hybrid DFT (HSE06) gives SnAu (Cmcm, no. 63) (remark: doubtful: it includes the strain energy of another functional's geometry) an E_f of -0.08 eV atom⁻¹. Measurements on SnAu (P63/mmc) find a formation enthalpy of -30.5 kJ/mol, or -0.158 eV per atom (at 273 K, by metal solution calorimetry).
DFT (r2SCAN) predicts that MoHfW2S8 (P3m1, no. 156) (remark: doubtful: it includes the strain energy of another functional's geometry) has an E_f of -1.05 eV atom⁻¹.
PET-OMAD-S (machine-learned potential) predicts that SnSi5 (Imm2, no. 44) has an E_f of 0.07 eV atom⁻¹.
DFT (LDA) predicts that AuIrTi4 (P4/mmm, no. 123) has an E_f of -0.57 eV atom⁻¹.
PET-OMat-S (machine-learned potential) gives TaCo2Ni (P4/mmm) an E_f of -0.29 eV atom⁻¹.
DFT (r2SCAN) gives AuAgTe2 (P3m1, no. 156) an E_f of 0.05 eV atom⁻¹.
RPA@r2SCAN predicts that β-TeO3 has an E_f of -0.97 eV atom⁻¹. Measurements on it find a formation enthalpy of -348 kJ/mol (298 K).
AM05 gives BaSrRu4P4 (Cmmm) (remark: doubtful: it includes the strain energy of another functional's geometry) an E_f of -0.93 eV atom⁻¹.
DFT-PBEsol predicts that CoIrV6 (Pm-3, no. 200) has an E_f of -0.35 eV atom⁻¹.
DFT-PBEsol predicts that PtPdGeSi (Pmc21, no. 26) has an E_f of -0.58 eV atom⁻¹.
DFT (LDA) predicts that Ga2InBAs4 (Cm, no. 8) (remark: doubtful: it includes the strain energy of another functional's geometry) has an E_f of -0.06 eV atom⁻¹.
DFT-PBEsol predicts that TiCaO3 (R-3, no. 148) has an E_f of -3.21 eV atom⁻¹. Measurements on TiCaO3 (Pnma) find a formation enthalpy of -1660.6 kJ/mol (298 K).
rVV10 predicts that ZnCd3Se2Te2 (R3m, no. 160) has an E_f of -0.47 eV atom⁻¹.
MACE-MPA-0 (machine-learned potential) predicts that MgLaPt2Al2 (P-3m1) has an E_f of -0.97 eV atom⁻¹.
vdW-DF-C09 gives Ag2SrSe2 (P-3m1, no. 164) an E_f of -0.91 eV atom⁻¹.
WC gives Ca2MgNBi (P4/mmm, no. 123) an E_f of -0.94 eV atom⁻¹.